Within DFT (LDA), trigonal cesium rubidium palladium silicide (CsRbPdSi2) (space group P3m1) is found to have a bulk elastic modulus of 22 GPa.
tetragonal copper iron sulfide (CuFeS2) (space group I-4) (+4.5% uniaxial strain along [001], other dimensions held) was studied in optB88-vdW, where its density of states within about 0.2 eV of the Fermi energy equals 0.249 states/eV per atom and its largest single-site spin moment (m_max) equals 2.920 μB. As measured, unstrained CuFeS2 (I-42d) has an ordered moment of 3.85 μB (for Fe).
Within DFT-r2SCAN, tetragonal ordered PbS0.4Se0.2Te0.4 (space group I4mm) (at 2 GPa) is found to have a theoretical lowest direct bandgap of 0.587 eV.
Within DFT-r2SCAN, tetragonal ordered CdSnS0.5Te1.5 (space group P4mm) (on the lattice of Pb2Sn2STe3) is found to have a power reflection coefficient at 589 nm of 47.06 %, a real part of the complex refractive index at 589 nm of 3.522, a real part of the complex refractive index at 193 nm of 1.161 and an optical constant k at λ = 193 nm of 1.623.
Within DFT-PBEsol, orthorhombic titanium niobium antimonide (TiNbSb) (space group Pnma) is found to have a formation energy per atom of -0.39 eV/atom.
trigonal GePb8C3 (space group P3m1) (-0.5% biaxial strain in the (0001) plane) was studied in rev-vdW-DF2, where its density of states within about 0.4 eV of the Fermi energy equals 0.442 states/eV per atom, its total energy per atom referenced to zero strain equals 0.510 meV atom⁻¹ and its mean in-plane stress σ_∥ (positive = tensile) equals -0.463 GPa.
Within DFT-r2SCAN, tetragonal intermetallic Nb5Ni2 (space group I4/mmm) (on the lattice of Nb5Pd2) is found to have a c33 of 207.5 GPa, a c44 of 26.74 GPa, a Poisson's ratio ν_H in the Hill approximation of 0.384, a v_L (polycrystal) of 4.776 km/s, a speed of sound (shear waves, polycrystal) of 2.072 km/s and a Debye temperature from elastic constants of 270.3 K.
Within DFT-r2SCAN, rhombohedral indium germanide (In2Ge5) (space group R-3m) is found to have a V/N of 21.8 A^3/atom.
monoclinic lanthanum germanide (La5Ge4) (space group C2/m) was studied in DFT-r2SCAN, where its mean first-shell distance at the Ge site equals 2.823 Å.
Within r²SCAN+rVV10, monoclinic calcium iron nickel silicide (CaFeNiSi2) (space group C2) is found to have a density of states within about 0.4 eV of the Fermi energy of 0.538 states/eV per atom and a relative energy vs. I-4m2 ordering of 6.228 meV atom⁻¹.
orthorhombic strontium iron oxide (SrFe2O4) (space group Imma) was studied in SevenNet-l3i5 (machine-learned potential), where its V/N equals 13.4 A^3/atom. Experiment gives SrFe2O4 (P21/c) a volume of 14.32 Å³/atom (diffraction).
Within DFT-HSE06, La2Cu2ZnCd (space group P-3m1) is found to have a theoretical electronic band gap of 0.00 eV.
Cu2CdGeSe2Te2 (space group C2) was studied in DFT-HSE06, where its formation energy per atom equals -0.38 eV/atom.
monoclinic C5H8S3 (space group C2/c) was studied in r²SCAN+rVV10, where its V/N equals 11.6 A^3/atom.
Within DFT-PBEsol, rhombohedral intermetallic Cu4In2Sn (space group R-3m) (remark: doubtful) is found to have a density of states within about 0.2 eV of the Fermi energy of 0.259 states/eV per atom.
Within WC, Al8GaSi (space group P1) (remark: doubtful: it includes the strain energy of another functional's geometry) is found to have a formation energy per atom of 0.03 eV/atom.
monoclinic intermetallic TaNb2Ru8Co (space group Cm) (-0.5% biaxial strain in the (001) plane) was studied in DFT-r2SCAN, where its V/N equals 14.2 A^3/atom.
trigonal lanthanum yttrium aluminum oxide (LaYAl2O6) (space group P-3m1) was studied in MACE-MPA-0 (machine-learned potential) (remark: without LO-TO splitting), where its highest Γ-point phonon frequency equals 840 1/cm.
Within vdW-DF3-opt1, Sc2Rh4GaAl (space group P4/mmm) is found to have a density of states within about 0.2 eV of the Fermi energy of 0.141 states/eV per atom.
orthorhombic hafnium oxide (HfO2) (space group Pnma) was studied in WC, where its theoretical electronic band gap equals 4.74 eV. Experiment gives HfO2 (monoclinic, P21/c) a band gap of 5.8 eV.
Within TASK, trigonal ZnCd5S2Te4 (space group P3m1) is found to have a directionally averaged hole effective mass (harmonic mean) of 0.376 m0.
Within MACE-MPA-0 (machine-learned potential), tetragonal intermetallic Cu7Pb (space group I4/mmm) is found to have a c44 of 37.40 GPa, a Poisson's ratio ν_H in the Hill approximation of 0.377, a v_L (polycrystal) of 3.781 km/s, a speed of sound (shear waves, polycrystal) of 1.679 km/s and a Debye temperature from elastic constants of 235.7 K.
Within HSEsol, trigonal potassium nickel gallium fluoride (KNiGaF6) (space group P312) (spins 120° spiral) is found to have a theoretical electronic band gap of 6.40 eV.
Within DFT-r2SCAN, orthorhombic intermetallic Ti2Ru7 (space group Fmmm) (+1.5% uniaxial strain along [001], other dimensions held) is found to have a density of states within about 0.2 eV of the Fermi energy of 1.227 states/eV per atom, a total energy per atom referenced to zero strain of 3.686 meV atom⁻¹ and a tension-positive uniaxial stress of 5.117 GPa.